Calculated properties

GeSnO₂Cl₂ (P4mm, #99) by r2SCAN+rVV10 -> volume 16.3 Å³/atom
SeO₂Cl₂ (Fdd2, #43), at 2 GPa by MACE-MPA-0+D3(BJ) (machine-learned potential) -> volume 20.5 Å³/atom
La₃IrCuNiAl₃ (P6̄2m, #189) by SOGGA -> volume 19.9 Å³/atom
NpS (Fm-3m), +1.6% biaxial strain in the (001) plane by DFT (PBEsol) -> volume 20.3 Å³/atom
Al₄B₂N₂As₃P (P1, #1), at 15 GPa by WC -> volume 13.4 Å³/atom
TaNi₆Cd (P4/mmm, #123) by DFT (PBEsol) -> volume 12.1 Å³/atom
Ag₂CuSn₂ (I4/mmm, #139) by HSE06 hybrid DFT -> volume 20.4 Å³/atom
SrGe2Br6 (C2/m) by DFT-LDA -> volume 29.6 Å³/atom
NbIrSi (Imma, #74) by r2SCAN meta-GGA -> volume 14.6 Å³/atom; vs experiment: NbIrSi (Pnma): volume 14.76 Å³/atom (diffraction)
Sr₂Ni₂SnSi₃ (Cm, #8), -0.75% uniaxial strain along [100] by MACE-MPA-0 (machine-learned potential) -> volume 20.0 Å³/atom
Pt₅NiAg₄ (P4/mmm, #123) by WC -> volume 15.3 Å³/atom
Fe2Pt (P-3m1), at 20 GPa by HSE06 hybrid DFT -> volume 12.7 Å³/atom
antipolar orthorhombic ZrO₂, -0.8% biaxial strain in the (001) plane by rigid-ion Morse (force field) -> volume 11.2 Å³/atom; vs experiment: unstrained ZrO2 (P21/c): volume 11.74 Å³/atom (diffraction)
IrZn₂Ge (P6₃/mmc, #194) by MACE-MPA-0 (machine-learned potential) -> volume 15.8 Å³/atom
Li₃Tl (Fm3̄m, #225) by r2SCAN meta-GGA -> volume 18.4 Å³/atom; vs experiment: volume 18.55 Å³/atom (diffraction)
In₆AsSb₅ (Pmm2, #25) by PET-OMat-S (machine-learned potential) -> volume 35.3 Å³/atom
cubic CdS (F4̄3m, #216), +1% uniaxial strain along [110] by DFT (PBEsol) -> volume 24.8 Å³/atom; vs experiment: unstrained CdS (F-43m): volume 24.81 Å³/atom (diffraction)
In₂AlAs₂Sb (P3̄m1, #164), -1% biaxial strain in the (0001) plane by r2SCAN meta-GGA -> volume 22.8 Å³/atom
Ag₃Cu₄ (I4/mmm, #139), -3% biaxial strain in the (001) plane by DFT (PBEsol) -> volume 13.5 Å³/atom
ordered Hf₁.₅Ti₀.₅Pt₃ (Amm2, #38) by DFT (PBEsol) -> volume 16.8 Å³/atom
chalcopyrite CuBSe2 (I-42d) by DFT (PBEsol) -> volume 16.6 Å³/atom
Mg7CuO8 (R-3m) by r2SCAN meta-GGA -> volume 9.3 Å³/atom
ordered InAs₀.₅P₀.₅ (P4/mmm, #123) by r2SCAN meta-GGA -> volume 21.9 Å³/atom
Nb₁₁Ta (Cmmm, #65), at 9 GPa by r2SCAN+D3(BJ)-ATM -> volume 17.0 Å³/atom